Simulation summary

GGA-PBEsol run on NiWO4 (#14) finished: bulk elastic modulus = 197 GPa [measured: NiWO4 (monoclinic wolframite, P2/c): bulk modulus 137 GPa (powder, high-pressure synchrotron XRD)]
EAM (force field) run on Fe4Pt3Pd2 (C2/m) finished: bulk elastic modulus = 216 GPa
MACE-MPA-0 (machine-learned potential) run on MgCu2SiTe4 (Pmn21) finished: bulk elastic modulus = 46 GPa
r²SCAN run on MgBeSn2As4 (I-4) finished: bulk elastic modulus = 60 GPa
MACE-MPA-0 (machine-learned potential) run on Mn7CrCo (#42) finished: bulk elastic modulus = 106 GPa
GGA-PBEsol run on NaLiMnI3Br (P1) finished: bulk elastic modulus = 6 GPa
GGA-PBEsol run on Y5PtZn4 (#123) finished: bulk elastic modulus = 75 GPa
MACE-MPA-0 (machine-learned potential) run on Sc5Pd4Al (#123) finished: bulk elastic modulus = 90 GPa
MACE-MPA-0 (machine-learned potential) run on Zr2Ta2Rh (I4/mmm) finished: bulk elastic modulus = 162 GPa
PET-OMat-S (machine-learned potential) run on MgCrF6 (#149) finished: bulk elastic modulus = 55 GPa
MACE-MPA-0 (machine-learned potential) run on Mg5In6Ga (#71) finished: bulk elastic modulus = 39 GPa
EAM (force field) run on Pt7Ag6 (#166) finished: bulk elastic modulus = 156 GPa